First-principles data

HSE06 predicts that a (100) slab of tetragonal CdZn3O4 in I-42m, tetragonal (slab thickness = 11.7 Å) has a calculated band gap of 1.41 eV. When CdZn3O4 (alloy, P63mc) is measured, the band gap is 2.46 eV (film, near-band-edge luminescence).

M06-2X predicts that monoclinic FeSbSe in P2_1/c, monoclinic has a calculated band gap of 2.58 eV.

HSE12s gives orthorhombic Ti3MoRh in Cmcm, orthorhombic a calculated band gap of 0.00 eV.

HISS predicts that the (11-20) surface of Zr4CN3 in P-3m1 (8.0 Å film) has a calculated band gap of 0.00 eV.

HSE06 gives the (100) surface of SrIrSi in P4/nmm (12.2 Å film) a calculated band gap of 0.00 eV.

HSE06 gives the (001) surface of Rh5In6 in Immm (20.3 Å film) a calculated band gap of 0.00 eV.

HSE06 predicts that tetragonal TaW4Mo4 in I4/mmm, tetragonal has a calculated band gap of 0.00 eV.

HSE06 predicts that the (10-10) surface of KRhSe2 in P-3m1 (13.2 Å film) has a calculated band gap of 1.44 eV.